A (1 1 0)-oriented surface of tetragonal MgY2Au (P4/mmm, #123) (5.2 Å film) was studied in AM05, where its average DOS within approximately ±0.2 eV of the Fermi level equals 1.231 states/eV per atom. A neutral Li interstitial in Rb2RhF6 (P-3m1) (27-atom cell) was studied in AM05, where its total spin moment per cell equals 2 Bohr magnetons and its maximum site-projected spin moment equals 0.624 Bohr magnetons. Within GGA-PBEsol, Al5P2Sb3 (R3m) is found to have a formation energy of -0.22 eV/atom. Within r2SCAN+SOC, a (0001)-oriented surface of rhombohedral V4Mo3 (R-3m, #166) (6.2 Å film) is found to have a γ_surf of 3.33 J/m2. The point defect Li_Cu in tetragonal Zr2CuTe4 (I4_1/amd, #141) (1 in 4) was studied in r²SCAN, where its a-axis length equals 8.308 Å, its lattice constant c equals 11.79 Å, its average distance from the dopant site to its 4 nearest neighbors equals 2.629 Å and its per-atom volume change ΔV/V0 equals 1.250 %. hexagonal ScCo6Ge6 (P6/mmm, #191) was studied in HSE, where its calculated bandgap energy equals 0.00 eV. Within SOGGA, a (11-20)-oriented surface of hexagonal LaAgPb (P6_3mc, #186) (4.9 Å film) is found to have an E_vac − E_CBM of 3.72 eV. CsBi2F7 (Cmmm) was studied in r²SCAN, where its reciprocal of the direction-averaged inverse hole effective mass equals 0.820 mₑ. Within HSE, a (0001)-oriented surface of rhombohedral bismuth(III) sulfide (R-3c, #167) (12.4 Å film) is found to have a mean nearest-neighbour (NN) spacing of 2.657 Å, a separation of the film's two opposite outermost atomic planes of 10.86 Å and a shortest interatomic distance of 2.541 Å. Within GGA-PBEsol, Mg substituting for Ag in HfPd6Ag (P4/mmm) (1 in 4) is found to have a substitution energy E_sub of -1.75 eV. Within BEEF-vdW, the point defect Zr_Hf (next to 4 C and 1 N) in monoclinic Hf8C4N3 (C2/m, #12) (1 in 16) (remark: doubtful: it includes the strain energy of another functional's geometry) is found to have a substitution energy E_sub of 0.12 eV. rutile germania was studied in LDA (remark: doubtful: it includes the strain energy of another functional's geometry), where its formation energy equals -2.04 eV/atom. Experiment gives it a formation enthalpy of -580 kJ/mol (α, tetragonal). Within PET-MAD-S 1.6 (machine-learned potential), a (0 0 1)-oriented surface of orthorhombic CuSn2 (Pnma, #62) (11.7 Å film) is found to have a γ_surf of 0.36 J/m2. monoclinic Al3PAs2 (C2, #5) was studied in MACE-MPA-0 (machine-learned potential), where its G_VRH equals 38.95 GPa, its VRH-averaged elastic modulus E equals 102.0 GPa, its Poisson's ratio (Voigt–Reuss–Hill average) equals 0.309, its HV (empirical estimate) equals 5.882 GPa, its polycrystalline longitudinal sound velocity equals 6.610 km s⁻¹ and its transverse elastic wave velocity in the polycrystal equals 3.472 km s⁻¹. A (11-20)-oriented surface of rhombohedral Pd2Te3 (R-3m, #166) (4.0 Å film) was studied in GGA-PBEsol, where its WF equals 4.83 eV. Within GGA-PBEsol, tetragonal SrLa2 (I4/mmm, #139) is found to have an average DOS within approximately ±0.2 eV of the Fermi level of 1.147 states/eV per atom, a Fermi-surface average of vF of 2.896 10⁵ m/s, a G_VRH of 13.08 GPa, a VRH-averaged elastic modulus E of 32.50 GPa, an elastic stiffness constant C11 of 46.59 GPa and an elastic stiffness constant C12 of -0.92 GPa. A (11-20)-oriented surface of trigonal AlSiCN (P3m1, #156) (6.2 Å film) was studied in r²SCAN, where its E_vac − E_CBM equals 2.85 eV. A neutral Sb-on-Ni antisite (site 1 of 2) in Ni6InSb (P-6m2) (24-atom cell) was studied in GGA-PBEsol, where its average DOS within approximately ±0.4 eV of the Fermi level equals 0.739 states/eV per atom. Within r2SCAN+rVV10, a (1 1 0)-oriented surface of orthorhombic MgCu2SnSe4 (Pmn2_1, #31) (10.6 Å film) is found to have a VBM depth below vacuum of 4.98 eV. Within r²SCAN, hexagonal CaRh6As4 (P-6m2, #187) is found to have an a-axis length of 7.231 Å and a lattice constant c of 3.769 Å. Measurements on it find a = 7.201, c = 3.755 Å (diffraction). A neutral Se vacancy (site 2 of 2) in Sc4BiAsSe2 (P2/m) (32-atom cell) was studied in HSE, where its average DOS within approximately ±0.4 eV of the Fermi level equals 0.387 states/eV per atom. Within HSEsol, a (10-10) surface slab of Sr2CaAg6 (about 7 Å thick ({11-20} on the underlying hexagonal axes), with Cu for the outermost Ag) (remark: doubtful) is found to have an average DOS within approximately ±0.2 eV of the Fermi level of 0.240 states/eV per atom. monoclinic Cu4C4N4SeS3 (Cm, #8) was studied in r²SCAN, where its reciprocal of the direction-averaged inverse hole effective mass equals 0.727 mₑ and its energy of mixing ΔE_mix (reference states: CuCNS and CuCNSe, both in space group P63mc) equals 2.723 meV/atom. The point defect Ru_Bi (site 2 of 2) in triclinic bismuth tantalate (P-1, #2) (1 in 4) was studied in DD-RSH-CAM, where its calculated widest band gap in the vicinity of the Fermi level equals 3.604 eV, its calculated occupied-unoccupied gap equals 3.604 eV, its total spin moment per cell equals 3 Bohr magnetons and its maximum site-projected spin moment equals 2.040 Bohr magnetons. Experiment gives undoped BiTaO4 (P-1) a band gap of 3.06 eV (powder, UV-vis diffuse reflectance). Within optPBE-vdW, a 2D sheet of monoclinic CoPtSe4 (P2/m, #10) (1 layer) is found to have a calculated bandgap energy of 0.00 eV. Within GGA-PBEsol, cubic CsRb3Pb4Br12 (Im-3m, #229) is found to have a reciprocal of the direction-averaged inverse hole effective mass of 0.133 mₑ. NbSnTe3Se (Pm) was studied in r2SCAN+D3(BJ), where its calculated bandgap energy equals 0.00 eV. A (1 0 0)-oriented surface of orthorhombic In4GaP4Sb (Imm2, #44) (4.2 Å film) was studied in HSE12s+SOC (remark: doubtful: it includes the strain energy of another functional's geometry), where its γ_surf equals 0.49 J/m2. A (1 0 0)-oriented surface of orthorhombic CsO2Cl (Cmcm, #63) (9.7 Å film) was studied in PBEsol+D3, where its calculated lowest direct band-gap energy E_dir equals 2.445 eV. Within r²SCAN, a (1 0 0)-oriented surface of tetragonal MgLaZnIn2 (I-4m2, #119) (4.5 Å film) is found to have a γ_surf of 0.92 J/m2. The point defect Al_Pt (site 2 of 3) in orthorhombic Y2Pt4NiGa3 (C222, #21) (1 in 12) was studied in PET-OMat-S (machine-learned potential), where its substitution energy E_sub equals 0.79 eV. Within GGA-PBEsol, a (10-10)-oriented surface of rhombohedral BaPt3 (R-3m, #166) (5.2 Å film) is found to have a γ_surf of 1.40 J/m2.